Computed values

With DD-RSH-CAM, we obtain for a Bi_S center (next to 1 S) in BaPd₂S₄ in P2₁/m, no. 11 (1 of 16 replaced) a total spin magnetic moment of the cell of 1 Bohr magnetons.
Calculations on Cd₂SPo in I4̄2d, no. 122 with r2SCAN yield a length of lattice vector a of 6.347 Å and a cell length c of 12.43 Å.
Calculations on a Ti_Mn center in MnNi₇ in Fm3̄m, no. 225 (1 of 4 replaced) with optPBE-vdW (remark: doubtful: it includes the strain energy of another functional's geometry) yield a substitution energy E_sub of -1.2 eV.
Calculations on the (100) surface of YAgSe₂ in P4̄2₁m, no. 113 (film thickness 13.2 Å) with r2SCAN yield an ionization potential of 6.1 eV.
Calculations on the (101) surface of BaRh₂Ge₂ in I4/mmm, no. 139 (film thickness 3.9 Å) with BEEF-vdW yield a calculated E_gap of 0.0 eV.
With HSE06, we obtain for an Ir_Rh center in BaRh₂P₂ in I4/mmm, no. 139 (1 of 10 replaced) a substitution energy E_sub of 0.3 eV.
Calculations on Ti2Te in C2/m with v2-sregTM yield a density of states within about 0.4 eV of the Fermi energy of 0.973 states/eV per atom.
Experiment gives undoped Cu2CdSnS4 (I-42m) a band gap of 1.45 eV. Calculations on a P_Sn center in stannite copper cadmium tin sulphide in I4̄2m, no. 121 (1 of 4 replaced) with HSE06 yield a calculated maximum bandgap in the neighbourhood of the Fermi energy of 0.819 eV and a calculated HOMO-LUMO energy gap ΔEHL of 0.000 eV.